First-principles data

Formula & Space group & System & measured & Functional & Valence band maximum below the vacuum level [eV] \\
\hline
InSe & R3m & sheet, 1 layer & - & HSE03 & 6.4 \\
Cd1 Hg1 S1 Se1 & R3m & (11-20) slab, 6.4 Å thick & - & DFT-PBEsol & 5.6 \\
Ge1 O4 Sn1 & Cmmm & (0 1 0) slab, 9.8 Å thick & - & PBE+D3(BJ) & 7.1 \\
Bi2 O2 Se1 & I4/mmm & (1 0 0) slab, 7.7 Å thick & Bi2 O2 Se1 (I4/mmm): ionisation energy = 5.1 eV (n-type, valence band level) & PW91 & 4.9 \\
N4 Si3 & - & (0001) surface slab, thickness t ≈ 7 Å & - & DFT-PBEsol & 5.8 \\
strontium gallium nitride Sr3GaN3 & P63/m & (0001) slab, 8.1 Å thick & - & DFT-PBEsol & 3.5 \\
wurtzite CdSe & P63mc & (10-10) slab, 11.4 Å thick & CdSe (P63mc): ionisation energy = 6.6 eV (photoemission threshold) & HSE06+D3(BJ) & 6.3 \\
Al1 B1 N2 & Pmn21 & (0 1 0) slab, 10.1 Å thick & - & RPBE & 4.6 \\
S4 Se2 Zr3 & C2/m & ultrathin sheet, 1 ML & - & DFT (LDA) & 6.1 \\
copper gallium bromide CuGaBr4 & P2/m & ultrathin sheet, thickness of 2 layers & - & PBEsol+D3(BJ) & 4.9 \\
Ge1 O4 Si1 & P21/c & (0 1 0) slab, 8.6 Å thick & - & DFT-PBEsol & 8.4 \\
scandium aluminum nitride Sc4AlN5 & I4/m & (1 1 0) slab, 19.6 Å thick & - & DFT-PBEsol & 3.5 \\
Si & - & (0 0 1) slab, 9.5-Å-thick slab passivated with hydrogen & - & DFT (LDA) & 5.2 \\
cadmium zinc sulfide CdZnS2 & P3m1 & (11-20) slab, 5.9 Å thick & - & DFT-r2SCAN & 6.3 \\
zinc-blende GaN & F-43m & (110) surface, 7.9 Å film & GaN (P63mc): ionisation energy = 7.5 eV (p-type; sum of electron affinity and band gap) & PBE0@PBE & 7.0 \\
SnSi2Ge3 & Imm2 & (010) surface, 6.1 Å film, hydrogen-capped & - & DFT-PBEsol & 4.3 \\